Hf2Ga (I4/mcm), (312) surface by DFT-r2SCAN → specific surface energy 2.02 J m⁻²
CdSO3 (P2_1/c) by DFT-r2SCAN → bulk modulus B 47 GPa
Sr3Mg7Sn4 (C2/m) by r2SCAN+rVV10 → formation energy per atom -0.47 eV/atom
ordered Mg0.25Hg0.5Zn0.25Se (I-4) by DFT-HSE06 → calculated VBM–CBM gap 1.35 eV
RuO4 (P-43n) by an optimally tuned hybrid (PBE-based) → SR exact-exchange weight from optimal tuning 20.9 %, spread of the Wannier function used for tuning 2.59 Å²
Ge2SbTe4 (C2/m), selenium in an interstitial position by r2SCAN+rVV10 (remark: with the framework broken) → E_b of one added Se atom -0.56 eV
WNi6Zn (P4/mmm) by DFT-r2SCAN → bulk modulus B 228 GPa
PtIn7As8S32 (C2) by r2SCAN+rVV10 → bulk modulus B 23 GPa
ScPt2Sn (Fm-3m), (331) surface by DFT-r2SCAN → vacuum work function 4.34 eV
ZrTa2C3 (P-3m1) by DFT-r2SCAN → formation energy per atom -0.83 eV/atom
LaNi3B (Imma), (010) surface, spin-restricted by r2SCAN+rVV10 → vacuum work function 4.15 eV
BaSrSb3 (Pnna) by r2SCAN+rVV10 → bulk modulus B 35 GPa
NaInSe2 (R-3m), spin-restricted by r2SCAN+rVV10 → volume 23.7 A^3/atom [observed: NaInSe2 (R-3m): volume = 23.79 Å³/atom (diffraction)]
V3Mn3Si2 (R32) by DFT-r2SCAN → elongation of the Wulff polyhedron 1, flatness of the equilibrium crystal habit 1.02, average surface energy γ_avg of the Wulff particle 2.158 J m⁻², 5 nm particle formation energy -0.207 eV/atom, degree of sphericity of the equilibrium crystal habit 0.97
Ti16Si31As (C2), arsenic dissolved at low concentration by DFT-r2SCAN → dissolution energy of the dopant -0.08 eV, dissolution energy per dopant atom at saturation 0.45 eV, dopant relaxation volume 2.2 Å³, binding energy E_bind between a dopant atom and a vacancy 0.38 eV
BaIrZn3 (Imma) by r2SCAN+rVV10 → total magnetic moment per atom 0.00 Bohr magnetons per atom